First-principles data

According to PBEsol, Zr2Ni (space group I4/mcm) (at 6 GPa) has an electrical resistivity at 300 K of 57.8 μΩ-cm.
At the PBEsol level, RuIr (space group P-3m1) shows an electrical resistivity at 300 K of 8.1 μΩ-cm.
At the PBEsol level, C2HfNb (space group P4/mmm) (1/1 SL) shows an electrical resistivity at 300 K of 18.5 μΩ-cm.
According to PBEsol, CrB-type CaSi ((001) biaxial strain, ε = +1.6%) has an electrical resistivity at 300 K of 34.2 μΩ-cm. As measured, unstrained CaSi (CrB type, Cmcm) has a resistivity of 61.8 μΩ cm (300 K, four-point van der Pauw).
According to r2SCAN, Al2CoRu (space group P4/mmm) (1/1 SL) has an electrical resistivity at 300 K of 6.8 μΩ-cm.
According to PBEsol, 3R-CaSi2 (space group R-3m) (+2.4% uniaxial strain along [1-100], other dimensions held) has an electrical resistivity at 300 K of 33.3 μΩ-cm. Experimentally, unstrained CaSi2 (3-layer polytype, R-3m) has a resistivity of 33.2 μΩ cm (polycrystal, 273 K).
At the PBEsol level, Ag2CuSn (space group I-4m2) shows an electrical resistivity at 300 K of 9.4 μΩ-cm.
According to PBEsol, CrB-type BNb (sheared by +1.12% between the [010] and [001] axes) has an electrical resistivity at 300 K of 9.0 μΩ-cm. Experimentally, unstrained BNb (Cmcm) has a resistivity of 65 μΩ cm.
According to r2SCAN, B2 AlCo has an electrical resistivity at 300 K of 3.5 μΩ-cm. When it is measured, the resistivity is 16.6 μΩ cm.
According to r2SCAN, hcp Ag (at 4.5 GPa) has an electrical resistivity at 300 K of 1.7 μΩ-cm. Measurements on Ag (fcc, Fm-3m) at ambient pressure find a resistivity of 1.6 μΩ cm (293 K).
At the PBEsol level, Al2RhTa (space group P4/mmm) (keeping the TaRhCo2 lattice) shows an electrical resistivity at 300 K of 8.9 μΩ-cm.
At the r2SCAN level, CHfW (space group P3m1) (remark: doubtful) shows an electrical resistivity at 300 K of 89.5 μΩ-cm.
At the PBEsol level, ordered Zr0.75Ti0.25N (space group Pm-3m) shows an electrical resistivity at 300 K of 17.2 μΩ-cm.
At the PBEsol level, O1-LiS2Ti shows an electrical resistivity at 300 K of 77.2 μΩ-cm.
According to r2SCAN, Mo (space group Im-3m) (at 2.5 GPa) has an electrical resistivity at 300 K of 5.2 μΩ-cm. In experiments on Mo (Im-3m) at ambient pressure, the resistivity is 5.2 μΩ cm (293 K).
At the PBEsol level, Cu2La (space group P6/mmm) (+2.4% uniaxial deformation along [0001], cell otherwise fixed) shows an electrical resistivity at 300 K of 17.8 μΩ-cm.